{"formula": "rhombohedral germanium monotelluride", "case": "Te-site Sb, 1 in 16", "xc": "GGA-PBEsol", "theoretical maximum gap around the Fermi energy [eV]": 0.231, "theoretical electronic gap between occupied and empty levels [eV]": 0.000, "experiment": "undoped GeTe (distorted rock salt, R3m): band gap 0.6 eV"}
{"formula": "NiCo2Si6(101)", "sg": "I4/mmm", "case": "14.8 Å film", "xc": "GGA-PBE", "surface energy σ [J/m^2]": 1.57}
{"formula": "In3AlGa2N6", "sg": "Cm", "xc": "r2SCAN meta-GGA", "hole effective mass (harmonic mean over directions) [m_e]": 0.358}
{"formula": "WHf(110)", "sg": "Pm-3m", "case": "9.3 Å film", "xc": "GGA-PBEsol", "average DOS within approximately ±0.2 eV of the Fermi level [states/eV per atom]": 1.387}
{"formula": "Pd5CdAs", "sg": "P4/mmm", "case": "neutral Pd vacancy (12-fold site), 28-atom cell, from the pure elements", "xc": "r2SCAN meta-GGA", "energy of formation [eV]": 1.28}
{"formula": "FeLiP(100)", "sg": "P4/nmm", "case": "9.1 Å film", "xc": "GGA-PBEsol", "remark": "doubtful", "average DOS within approximately ±0.2 eV of the Fermi level [states/eV per atom]": 0.685}
{"formula": "IrRuSi4(11-20)", "sg": "R-3m", "case": "5.7 Å film", "xc": "DFT-LDA", "average DOS within approximately ±0.2 eV of the Fermi level [states/eV per atom]": 0.495}
{"formula": "thallium(I) iodide", "case": "(110) surface slab, about 15 Å thick, with K for the outermost Tl", "xc": "WC", "theoretical band-gap energy [eV]": 1.72}
{"formula": "SnHfO4", "sg": "Cmmm", "xc": "GGA-PBE", "V/N [Å^3/atom]": 12.7}
{"formula": "ordered In0.375Ga0.125Al0.5P0.75As0.25", "sg": "Pm", "xc": "PET-OMat-S+D3(BJ) (machine-learned potential)", "G_Hill [GPa]": 37.58, "Young's modulus (Voigt–Reuss–Hill average) [GPa]": 96.32, "highest zone-center phonon frequency of the computed cell [cm⁻¹]": 442.5, "mixing energy relative to Ga2Al2P3As and In2Al2P3As in the Pm structure [meV per atom]": 8.594}
{"formula": "B2 iron rhodium", "sg": "Pm-3m", "xc": "RPBE", "remark": "doubtful: it includes the strain energy of another functional's geometry", "formation energy from the elements [eV atom⁻¹]": -0.08}
{"formula": "ordered In0.5Al0.5As0.25P0.25Sb0.5", "sg": "Pmm2", "xc": "GGA-PBE", "lattice parameter along the a axis [Å]": 4.301, "lattice parameter b [Å]": 4.362, "c lattice constant [Å]": 12.28}
{"formula": "SiGe3N4O2", "sg": "P1", "xc": "PBE+D3", "remark": "doubtful", "hole effective mass (harmonic mean over directions) [m_e]": 2.432}
{"formula": "kyanite (Al2SiO5)", "sg": "P-1", "case": "neutral vacant O site (site 3 of 10), 32-atom cell", "xc": "GGA-PBEsol", "maximum change in position of a host atom [Å]": 0.215}
{"formula": "LuRbOS", "sg": "R3m", "case": "S-site I, 1 in 7", "xc": "GGA-PBE", "remark": "doubtful", "theoretical maximum gap around the Fermi energy [eV]": 1.870}
{"formula": "Os4GeSn3", "sg": "R3", "xc": "HSE06 hybrid DFT", "theoretical band-gap energy [eV]": 0.47}
{"formula": "In2AlSc3N6", "sg": "Cm", "xc": "vdW-DF-cx", "remark": "doubtful: it includes the strain energy of another functional's geometry", "mixing energy relative to ScInN2 and ScAlN2 in the Cm structure [meV per atom]": 40.08}
{"formula": "WMo2S3Se3", "sg": "Cm", "xc": "rev-vdW-DF2", "remark": "doubtful: it includes the strain energy of another functional's geometry", "formation energy from the elements [eV atom⁻¹]": -0.81}
{"formula": "AlGaHgO4", "sg": "R3m", "xc": "GGA-PBEsol", "lattice parameter along the a axis [Å]": 3.138, "c lattice constant [Å]": 28.07, "mass density [g/cm³]": 7.519, "mean NN distance [Å]": 1.957, "separation of the closest pair of atoms [Å]": 1.830}
{"formula": "Hf4CN3", "sg": "R-3m", "case": "neutral vacant Hf site (next to 6 N), 32-atom cell, from the pure elements", "xc": "GGA-PBEsol", "energy of formation [eV]": 2.98}
{"formula": "CuNa2O2(010)", "sg": "Immm", "case": "4.5 Å film", "xc": "r2SCAN meta-GGA", "magnetization M [μB/atom]": 0.20}
{"formula": "CoFe2Mn(11-20)", "sg": "P3m1", "case": "4.9 Å film", "xc": "GGA-PBE", "remark": "doubtful: the cells may differ in a second way, such as a distortion that only some of them made, so their differences needn't come from the stated change", "vacuum work function [eV]": 4.33}
{"formula": "InAlSc4N6", "sg": "Cmmm", "case": "neutral vacant N site (site 1 of 4), 24-atom cell", "xc": "GGA-PBE", "remark": "doubtful", "total magnetic moment per cell [μB]": 0.101, "highest spin moment of any atom [μB]": 0.012}
{"formula": "TlNi2Li", "sg": "P63/mmc", "xc": "GGA-PBE", "average DOS within approximately ±0.4 eV of the Fermi level [states/eV per atom]": 0.708}